First-principles data

SnO2 in Pbcn by a learned potential, Reuss's bound at 300 K, on a structure that the potential relaxed and DFT didn't → Reuss bulk modulus at 300 K by a learned potential 208.6 GPa; vs experiment: SnO2 (P42/mnm): bulk modulus 203 GPa (polycrystal, 293 K, adiabatic)
GaCo₄Fe in P3m1, #156 by a learned potential, Reuss's bound at 300 K, on a structure that the potential relaxed and DFT didn't → Reuss bulk modulus at 300 K by a learned potential 176.8 GPa
ordered Hf₀.₂Zr₀.₈C in I4/m, #87 by a learned potential, Reuss's bound at 300 K, on a structure that the potential relaxed and DFT didn't → Reuss bulk modulus at 300 K by a learned potential 235.0 GPa
La₃Te₄ in I4̄3d, #220 by a learned potential, Reuss's bound at 300 K, on a structure that the potential relaxed and DFT didn't → Reuss bulk modulus at 300 K by a learned potential 57.6 GPa; vs experiment: bulk modulus 50 GPa (experimental value quoted in Table 1)
V2Ru2Ge in R-3m by a learned potential, Reuss's bound at 300 K, on a structure that the potential relaxed and DFT didn't → Reuss bulk modulus at 300 K by a learned potential 231.2 GPa